Computed values

Formula, Symmetry, System, Functional, Remark, Result, observed
TbFe4Cd, P63/mmc, -, DFT (PBE), -, a-axis length 5.087 Å; c lattice constant 16.53 Å, -
PrFe3Ni, Pnma, -, DFT (PBE), -, a-axis length 7.823 Å; unit-cell parameter b 4.029 Å; c lattice constant 10.27 Å, -
GaAl2AsSb2, P3m1, -2.25% biaxial strain in the (0001) plane, DFT (PBE), -, a-axis length 4.192 Å; c lattice constant 10.61 Å; mass per unit volume 4.547 g/cm³; average nearest-neighbor distance 2.562 Å; shortest As nearest-neighbour distance 2.490 Å; distance from arsenic to the furthest atom in its first coordination sphere 2.538 Å, -
AlGa2As3, P-4m2, -, DFT (PBEsol), -, a-axis length 4.026 Å; c lattice constant 17.04 Å; mass per unit volume 4.705 g/cm³; average nearest-neighbor distance 2.461 Å; shortest Al nearest-neighbour distance 2.459 Å; distance from aluminum to the furthest atom in its first coordination sphere 2.459 Å, -
V3Hf2N5, R-3m, "(0001) biaxial strain, ε = +1.6%", DFT (PBEsol), -, a-axis length 3.074 Å; c lattice constant 35.85 Å; mass per unit volume 9.848 g/cm³; average nearest-neighbor distance 2.127 Å; shortest N nearest-neighbour distance 2.086 Å; distance from nitrogen to the furthest atom in its first coordination sphere 2.225 Å, -
ferrous chloride (FeCl2), R-3m, "(0001) biaxial strain, ε = -0.75%", rev-vdW-DF2, -, a-axis length 3.445 Å; c lattice constant 17.63 Å; mass per unit volume 3.486 g/cm³; average nearest-neighbor distance 2.443 Å; shortest Fe nearest-neighbour distance 2.443 Å; distance from iron to the furthest atom in its first coordination sphere 2.443 Å, "unstrained FeCl2 (CdCl2 type, R-3m): a = 3.579 Å; unstrained FeCl2 (lawrencite, R-3m): density 3.16 g/cm³ (specific gravity)"
SnSi5C6, Cm, -, DFT (PBE), -, a-axis length 5.502 Å; unit-cell parameter b 9.538 Å; c lattice constant 5.497 Å; mass per unit volume 4.043 g/cm³; average nearest-neighbor distance 1.911 Å; β (conventional cell) 109.4 °, -
GeSiO4, P21, under 12 GPa pressure, DFT (PBEsol), -, a-axis length 4.495 Å; unit-cell parameter b 4.477 Å; c lattice constant 6.381 Å; mass per unit volume 4.261 g/cm³; average nearest-neighbor distance 1.660 Å; shortest Si nearest-neighbour distance 1.615 Å, -
Ba3SnO4, -, "sheet, +1% uniaxial strain along a shortest lattice vector", DFT (PBEsol), doubtful, a-axis length 4.725 Å, -
VWS4, P-6m2, "(0001) biaxial strain, ε = -1%", PBE+D3(BJ), -, a-axis length 3.117 Å; c lattice constant 11.90 Å; mass per unit volume 6.023 g/cm³; average nearest-neighbor distance 2.367 Å; shortest S nearest-neighbour distance 2.335 Å; distance from sulfur to the furthest atom in its first coordination sphere 2.399 Å, -
Ge3Si, P63mc, -2.4% biaxial strain in the (0001) plane, DFT (PBEsol), -, a-axis length 3.871 Å; c lattice constant 13.12 Å; mass per unit volume 4.798 g/cm³; average nearest-neighbor distance 2.389 Å; shortest Si nearest-neighbour distance 2.380 Å; distance from silicon to the furthest atom in its first coordination sphere 2.393 Å, -
SbNbP2Cl2, P-6m2, at 0.5 GPa, PBE+D3(BJ), -, a-axis length 3.689 Å; c lattice constant 11.87 Å; mass per unit volume 4.126 g/cm³; average nearest-neighbor distance 2.651 Å; shortest Cl nearest-neighbour distance 2.905 Å; distance from chlorine to the furthest atom in its first coordination sphere 2.905 Å, -
AgSbSeTe, P3m1, -, DFT (PBE), -, a-axis length 4.235 Å; c lattice constant 6.922 Å; mass per unit volume 6.735 g/cm³; average nearest-neighbor distance 2.953 Å; shortest Se nearest-neighbour distance 2.924 Å; distance from selenium to the furthest atom in its first coordination sphere 2.959 Å, -
monoclinic zirconia, -, "ε_[001] = +1%, uniaxial", DFT (PBEsol), -, a-axis length 5.132 Å; unit-cell parameter b 5.194 Å; c lattice constant 5.350 Å; mass per unit volume 5.824 g/cm³; average nearest-neighbor distance 2.081 Å; shortest Zr nearest-neighbour distance 2.046 Å, "ZrO2 (monoclinic (baddeleyite), P21/c): a = 5.145, b = 5.208 Å (on the paper's own axes); unstrained ZrO2 (α, monoclinic, P21/c): density 5.68 g/cm³ (293 K)"
SiSn, Pmma, -1.2% biaxial strain in the (100) plane, DFT (PBEsol), -, a-axis length 4.200 Å; unit-cell parameter b 4.194 Å; c lattice constant 5.945 Å; mass per unit volume 4.656 g/cm³; average nearest-neighbor distance 2.497 Å; shortest Si nearest-neighbour distance 2.426 Å, -
Si4GeSn3, P2, "ε_[010] = +3%, uniaxial", r2SCAN meta-GGA, -, a-axis length 5.814 Å; unit-cell parameter b 6.097 Å; c lattice constant 5.828 Å; mass per unit volume 4.349 g/cm³; average nearest-neighbor distance 2.498 Å; shortest Ge nearest-neighbour distance 2.475 Å, -
AlGaMgO4, Imma, -, DFT (PBEsol), -, a-axis length 5.780 Å; unit-cell parameter b 5.858 Å; c lattice constant 8.255 Å; mass per unit volume 4.396 g/cm³; average nearest-neighbor distance 1.941 Å; shortest Al nearest-neighbour distance 1.923 Å, -
CdHg4Te5, I-4m2, -, DFT (PBE), -, a-axis length 4.718 Å; c lattice constant 33.04 Å; mass per unit volume 7.011 g/cm³; average nearest-neighbor distance 2.878 Å, -
AlGaN2, P3m1, "ε_[0001] = +1.5%, uniaxial", DFT (PBE), -, a-axis length 3.164 Å; c lattice constant 20.87 Å; mass per unit volume 4.579 g/cm³; average nearest-neighbor distance 1.932 Å; shortest Ga nearest-neighbour distance 1.951 Å; distance from gallium to the furthest atom in its first coordination sphere 2.002 Å, -
Al2Mo3Ti3C4, P-3m1, -, r2SCAN meta-GGA, -, a-axis length 3.061 Å; c lattice constant 18.51 Å; mass per unit volume 5.896 g/cm³; average nearest-neighbor distance 2.223 Å; shortest Al nearest-neighbour distance 2.806 Å; distance from aluminum to the furthest atom in its first coordination sphere 3.061 Å, -
Al8P4Sb3As, R3m, -, DFT (PBEsol), -, a-axis length 8.131 Å; c lattice constant 20.00 Å; mass per unit volume 3.392 g/cm³; average nearest-neighbor distance 2.434 Å; shortest Al nearest-neighbour distance 2.352 Å; distance from aluminum to the furthest atom in its first coordination sphere 2.630 Å, -
SnCdLi2S4, Pmn21, "(001) biaxial strain, ε = +2.4%", DFT (PBEsol), -, a-axis length 8.132 Å; unit-cell parameter b 7.101 Å; c lattice constant 6.376 Å; mass per unit volume 3.367 g/cm³; average nearest-neighbor distance 2.430 Å; shortest Li nearest-neighbour distance 2.423 Å, "SnCdLi2S4 (Pmn21): a = 7.955, b = 6.968, c = 6.489 Å (single crystal, 295 K, single-crystal X-ray diffraction, on the paper's own axes)"
MnVP, P4/nmm, -, DFT (PBE), -, a-axis length 3.462 Å; c lattice constant 6.062 Å; mass per unit volume 6.255 g/cm³; average nearest-neighbor distance 2.364 Å; shortest V nearest-neighbour distance 2.401 Å; distance from vanadium to the furthest atom in its first coordination sphere 2.706 Å, -
NbBiSe4, -, "sheet, uniaxial strain of +1.5% in the sheet plane, transverse to the shortest primitive vector", DFT-LDA, -, a-axis length 3.599 Å; unit-cell parameter b 6.959 Å; average nearest-neighbor distance 2.614 Å; thickness d from the bottommost to the topmost atom 3.223 Å; shortest Bi nearest-neighbour distance 2.845 Å; distance from bismuth to the furthest atom in its first coordination sphere 2.850 Å, -
La2MgIn9, P-3m1, +1.5% biaxial strain in the (0001) plane, r2SCAN meta-GGA, -, a-axis length 6.737 Å; c lattice constant 8.217 Å; mass per unit volume 6.866 g/cm³; average nearest-neighbor distance 3.278 Å; shortest La nearest-neighbour distance 3.373 Å; distance from lanthanum to the furthest atom in its first coordination sphere 3.420 Å, -
karrooite (MgTi2O5), Cmcm, -, DFT (PBE), -, a-axis length 3.753 Å; unit-cell parameter b 9.815 Å; c lattice constant 10.12 Å; mass per unit volume 3.562 g/cm³; average nearest-neighbor distance 1.899 Å; shortest Mg nearest-neighbour distance 2.023 Å, "a = 3.745, b = 9.728, c = 9.99 Å (diffraction, on the paper's own axes), density 3.58 g/cm³"
VTiHfN3, P3m1, -, r2SCAN meta-GGA, -, a-axis length 3.067 Å; c lattice constant 7.334 Å; mass per unit volume 8.876 g/cm³; average nearest-neighbor distance 2.134 Å; shortest V nearest-neighbour distance 2.102 Å; distance from vanadium to the furthest atom in its first coordination sphere 2.139 Å, -
SiGe, Imm2, "(100) biaxial strain, ε = -1.5%", DFT (PBEsol), -, a-axis length 3.970 Å; unit-cell parameter b 11.60 Å; c lattice constant 5.465 Å; mass per unit volume 3.987 g/cm³; average nearest-neighbor distance 2.356 Å; shortest Ge nearest-neighbour distance 2.381 Å, -
Sn12GdNa10, I-43m, -, PBE+U, -, a-axis length 11.29 Å, -
InMo6S8 Chevrel phase, -, "(0001) biaxial strain, ε = -1.5%", DFT (PBEsol), -, a-axis length 9.069 Å; c lattice constant 11.21 Å; mass per unit volume 5.911 g/cm³; average nearest-neighbor distance 2.407 Å; shortest In nearest-neighbour distance 2.670 Å; distance from indium to the furthest atom in its first coordination sphere 2.670 Å, "unstrained InMo6S8 (rhombohedral, R-3): a = 9.46, c = 10.68 Å (hexagonal axes)"
AuHgSn8, C222, +0.8% uniaxial strain along [100], DFT (PBE), -, a-axis length 6.809 Å; unit-cell parameter b 12.00 Å; c lattice constant 6.704 Å; mass per unit volume 8.171 g/cm³; average nearest-neighbor distance 2.933 Å; shortest Hg nearest-neighbour distance 3.013 Å, -
Mo4S3Se3Te2, P3m1, "(0001) biaxial strain, ε = +1.6%", PBE+D3(BJ), -, a-axis length 3.328 Å; c lattice constant 25.29 Å; mass per unit volume 6.655 g/cm³; average nearest-neighbor distance 2.520 Å; shortest S nearest-neighbour distance 2.434 Å; distance from sulfur to the furthest atom in its first coordination sphere 2.445 Å, -